{"compound": "MoRh5 intermetallic", "space_group": "Cm", "method": "GGA-PBEsol", "electronic DOS in a window of about ±0.2 eV centered on the Fermi energy [states/eV per atom]": 1.089}
{"compound": "Ti8CN3", "space_group": "C222", "system": "at 4 GPa", "method": "GGA-PBEsol", "electronic DOS in a window of about ±0.4 eV centered on the Fermi energy [states/eV per atom]": 0.498}
{"compound": "C4 Ge1 Pb5", "space_group": "R3m", "method": "LDA", "volume [Å^3/atom]": 20}
{"compound": "Ge2HfNbO6", "space_group": "I4mm", "system": "at 6 GPa", "method": "r²SCAN", "electronic DOS in a window of about ±0.2 eV centered on the Fermi energy [states/eV per atom]": 0.266}
{"compound": "W2S3Se", "space_group": "P3m1", "method": "HSE06@PBE", "calculated Eg^dir [eV]": 1.958}
{"compound": "Lu2GaAlO6", "space_group": "R3", "method": "GGA-PBEsol", "polycrystalline shear modulus in the Voigt-Reuss-Hill approximation [GPa]": 80.76, "isotropic Young's modulus in the Voigt–Reuss–Hill (VRH) scheme [GPa]": 211.8, "c11 [GPa]": 326.8, "c12 [GPa]": 152.7, "c13 [GPa]": 124.3, "c33 [GPa]": 250.1}
{"compound": "Ge1 Hf2 O8 Si1", "space_group": "I-4", "system": "-1.2% (110) biaxial strain", "method": "GGA-PBEsol", "remark": "doubtful", "electron effective mass [m0]": 1.28}
{"compound": "Ba2SrTi3O9", "space_group": "Cm", "system": "+1% biaxial strain in the (001) plane", "method": "HSE03", "calculated Eg [eV]": 3.4}
{"compound": "K2NiF4-type dibarium stannate", "method": "GGA-PBEsol", "remark": "without LO-TO splitting", "highest phonon wavenumber at q = 0 (without LO–TO splitting) [1/cm]": 596}
{"compound": "indium gallium nitride (In5GaN6)", "space_group": "P3m1", "system": "under uniaxial strain of +1% in the [0001] direction", "method": "GGA-PBE", "mean transverse normal strain [%]": -0.252}
{"compound": "S4 Se2 Ti1 Zr2", "system": "nanosheet", "method": "WC", "calculated Eg [eV]": 0.3}
{"compound": "SrTiO3", "space_group": "Amm2", "system": "at 6 GPa", "expt.": "SrTiO3 (Pm-3m) at ambient pressure: band gap = 3.2 eV (powder, photoelectrochemical photocurrent spectrum)", "method": "GGA-PBE", "calculated Eg [eV]": 2.0}
{"compound": "Ge3SiC", "space_group": "R3m", "method": "GGA-PBEsol", "a-axis length [Å]": 3.673, "c [Å]": 45.62, "ρ [g cm⁻³]": 4.823, "average nearest-neighbor distance ⟨dNN⟩ [Å]": 2.163, "shortest Ge nearest-neighbour distance [Å]": 1.983, "largest Ge–ligand distance in the first coordination shell [Å]": 2.448}
{"compound": "Ca1 O2 Ru1 Se1", "space_group": "P4/mmm", "system": "at p = 15 GPa", "method": "LDA", "electronic DOS in a window of about ±0.2 eV centered on the Fermi energy [states/eV per atom]": 0.465}
{"compound": "Al3 As2 Sb1", "space_group": "P3m1", "method": "GGA-PBEsol", "remark": "doubtful", "electron effective mass [m0]": 0.10}
{"compound": "indium gallium antimonide (InGaSb2)", "space_group": "P3m1", "method": "r2SCAN+rVV10", "volume [Å^3/atom]": 32}
{"compound": "Pb5 S3 Se2", "space_group": "R-3m", "system": "+4.5% (0001) biaxial strain", "method": "PET-OMAD-S (machine-learned potential)", "volume [Å^3/atom]": 28}
{"compound": "Bi2 Li2 S1 Se3", "space_group": "Imm2", "method": "LDA", "calculated Eg^dir [eV]": 0.634}
{"compound": "TaCuAl2 intermetallic", "space_group": "I4/mmm", "method": "WC", "volume [Å^3/atom]": 15}
{"compound": "indium scandium oxide (InSc3O6)", "space_group": "Pm", "method": "r²SCAN", "electron effective mass [m0]": 0.53}
{"compound": "ScNbO4", "space_group": "P-4m2", "expt.": "ScNbO4 (monoclinic wolframite-type, P2/c): band gap = 4.8 eV (powder, UV-vis diffuse reflectance)", "method": "GW (G₀W₀@PBE)", "calculated Eg [eV]": 3.0}
{"compound": "Ta3Li", "space_group": "Pm-3n", "method": "optB86b-vdW", "electronic DOS in a window of about ±0.2 eV centered on the Fermi energy [states/eV per atom]": 1.204}
{"compound": "KLiTa2O6", "space_group": "C2", "method": "GGA-PBE", "calculated Eg [eV]": 4.3}
{"compound": "gallium aluminum nitride (GaAlN2)", "space_group": "P3m1", "method": "GGA-PBE", "a-axis length [Å]": 3.172, "c [Å]": 5.143, "ρ [g cm⁻³]": 4.623, "average nearest-neighbor distance ⟨dNN⟩ [Å]": 1.922, "shortest N nearest-neighbour distance [Å]": 1.908, "largest N–ligand distance in the first coordination shell [Å]": 1.984}